We ran HSE06 on AuHO in Aem2 (ε_biax = -2.4% in the (100) plane) (remark: doubtful: the step to a band edge, which was taken from another method's bands, may not hold here) and found that its calculated band gap Eg is 1.17 eV.
We ran r2SCAN on RuCoGa2 in P4/mmm (under an applied pressure of 6 GPa) and found that its calculated band gap Eg is 0.00 eV.
We ran HSE06 on In2GaN3 in P3m1 and found that its calculated band gap Eg is 0.88 eV.
When hexagonal Na3Sb in P63/mmc is calculated with PBE, the calculated band gap Eg is 0.48 eV. Experiment gives Na3Sb (P63/mmc) a band gap of 1.1 eV (α).
When Cu3AsS4 in Pmn2_1 is calculated with PBEsol, the calculated band gap Eg is 0.00 eV. Experiment gives Cu3AsS4 (Pmn21) a band gap of 1.24 eV.
When SnSi3 in P3m1 is calculated with rev-vdW-DF2, the calculated band gap Eg is 0.00 eV.
When Pt2Ge3 in P-3m1 is calculated with WC, the calculated band gap Eg is 0.00 eV.
We ran PBE0@PBE on SrHfMoO6 in F-43m and found that its calculated band gap Eg is 3.78 eV.
When Ga2AsSb in Pmc2_1 (uniaxial [100] strain of +2%, laterally clamped) is calculated with PBE+D3(BJ), the calculated band gap Eg is 0.00 eV. Measurements on unstrained GaAs0.5Sb0.5 (alloy, F-43m) find a band gap of 0.81 eV.
We ran PBE on Cs4TiGeCl12 in R-3m (under an applied pressure of 2 GPa) and found that its calculated band gap Eg is 2.21 eV.
We ran r2SCAN on Cd3SnS2Te2 in P4/mmm (under an applied pressure of 2 GPa) and found that its calculated band gap Eg is 0.00 eV.
We ran PBEsol on YScInN3 in P3m1 and found that its calculated band gap Eg is 1.12 eV.